tetragonal RhThSi₃(100) surface (space group No. 107), thickness t = 4.2 Å
functional: PET-MAD-S 1.6 (machine-learned potential)
surface energy σ: 1.30 J m-2

orthorhombic MoWSi₄ (space group No. 65), Si_Mo⁰, 48-atom supercell
functional: r2SCAN
N(E) within ~0.4 eV of E_F: 0.235 states/eV per atom

monoclinic NbZrHfN₃ (space group No. 5), Ta_Zr, on 1 of 5 sublattice sites
functional: PBE
N(E) within ~0.4 eV of E_F: 0.334 states/eV per atom

WC-type molybdenum phosphide(112̄0) surface, thickness t = 6.4 Å
functional: PBE
vacuum work function: 4.44 eV

monoclinic Pd₂CoRuSi₈ (space group No. 10), Si_Pd⁰ (site 1 of 2), 24-atom supercell
functional: r2SCAN
N(E) within ~0.4 eV of E_F: 0.288 states/eV per atom

CdI2-type platinum diselenide, two-dimensional structure, 1L nanosheet
functional: PBE+D3(BJ)
energy of cleavage: 0.66 J m-2

CdI2-type iridium ditelluride(101̄1) surface, thickness t = 8.6 Å
functional: PBE
vacuum work function: 4.85 eV
expt.: IrTe2 (P-3m1): work function 5.3 eV (single crystal, (001) face, 298 K, photoemission secondary-electron edge)

cubic PtBaP (space group No. 198), Oᵢ⁰, 24-atom supercell
functional: PBEsol
N(E) within ~0.4 eV of E_F: 0.374 states/eV per atom

In2TeSe (space group Cm), sheet, 2 layers
functional: LDA
remark: doubtful
electron affinity (EA): 4.72 eV

rhombohedral GePbCSn (space group No. 160), Ga_Ge, with 14.3% gallium
functional: r2SCAN
N(E) within ~0.4 eV of E_F: 0.213 states/eV per atom

wurtzite ZnTe (space group P63mc), (10-10) surface, 11.1 Å film
functional: HSE06@PBE
calculated smallest direct gap: 2.559 eV
expt.: ZnTe (P63mc): band gap 2.3 eV (nanostructure, micro-photoluminescence of single nanowires at room temperature)

CoAg (space group P-6m2)
functional: MACE-MPA-0 (machine-learned potential)
VRH shear modulus G: 47.20 GPa
Young's modulus (Voigt–Reuss–Hill average): 126.8 GPa
stiffness matrix element C11: 240.3 GPa
stiffness matrix element C12: 145.4 GPa
stiffness matrix element C13: 67.62 GPa
stiffness matrix element C33: 197.4 GPa